DFT results

| Formula | Symmetry | Case | Method | V/N [A^3/atom] | expt. |
|---|---|---|---|---|---|
| In3ScO6 | R-3, rhombohedral | R-3 order with 12% unlike pairs | MACE-MPA-0 (machine-learned potential) | 12.9 | - |
| rhombohedral Bi | R-3m | - | AM05 | 34.8 | volume = 35.07 Å³/atom (78 K, diffraction) |
| RuIrNiAl | R3m, rhombohedral | - | SevenNet-l3i5 (machine-learned potential) | 13.4 | - |
| TaWMo | Amm2, orthorhombic | - | MACE-MPA-0 (machine-learned potential) | 16.6 | - |
| AlPN2 | P3m1, trigonal | - | PBE+D3(BJ) | 11.1 | - |
| HoPtBi | P4_2/mmc, tetragonal | - | SevenNet-l3i5 (machine-learned potential) | 26.4 | - |
| Fe2CoNi | P4/mmm, tetragonal | -0.5% biaxial strain in the (100) plane | DFT (PBEsol) | 11.0 | - |
| Pb3SSe2 | I4/mmm, tetragonal | - | optB88-vdW | 29.3 | - |
| LuNi5Sn | Pnma, orthorhombic | - | DFT (PBE) | 14.0 | - |
| Ba3MgNb2O9 | P-3m1 | at 5 GPa | DFT (PBEsol) | 13.1 | Ba3MgNb2O9 (P-3m1) at ambient pressure: volume = 13.65 Å³/atom (diffraction) |
| wurtzite indium(III) arsenide | - | - | DFT (PBE) | 29.6 | InAs (F-43m): volume = 27.79 Å³/atom (diffraction) |
| B8 aluminum arsenide | - | - | DFT (r2SCAN) | 18.1 | AlAs (F-43m): volume = 22.67 Å³/atom (diffraction) |
| HfTi4V2N7 | R3m, rhombohedral | -2.25% biaxial strain in the (0001) plane | PET-OMat-S (machine-learned potential) | 9.4 | - |
| silver chromite (AgCrO2) | C2/m, monoclinic | -0.75% biaxial strain in the (010) plane | SevenNet-l3i5 (machine-learned potential) | 12.6 | unstrained AgCrO2 (R-3m): volume = 11.90 Å³/atom (diffraction) |
| Mg2STe | P3m1, trigonal | -1% biaxial strain in the (0001) plane | SevenNet-0 (machine-learned potential) | 28.1 | - |
| InBiNi2O6 | R3, rhombohedral | - | DFT (PBEsol) | 10.7 | - |
| wurtzite AlN | P63mc | -1% uniaxial strain along [0001] | PET-MAD-S 1.6 (machine-learned potential) | 10.3 | unstrained AlN (P63mc): volume = 10.43 Å³/atom (diffraction) |
| Ba4Hf3ZrO10S2 | P4mm, tetragonal | +1% biaxial strain in the (001) plane | DFT (PBE) | 16.8 | - |
| vacancy-ordered double perovskite Rb2SeBr6 | - | - | DFT (r2SCAN) | 33.3 | - |
| C15 ZrZn2 | - | - | DFT (PBE) | 16.9 | volume = 16.86 Å³/atom (diffraction) |
| Ca2Mn7F18 | P-1, triclinic | - | PBE+U | 14.2 | - |
| MgAuBi | P4/nmm, tetragonal | - | PET-OMat-S (machine-learned potential) | 24.7 | - |
| CrB-type CuZr | - | -3% biaxial strain in the (100) plane | rev-vdW-DF2 | 17.2 | - |
| BiScAl2O6 | I-42m | - | PET-OMAD-S+D3(BJ) (machine-learned potential) | 9.8 | - |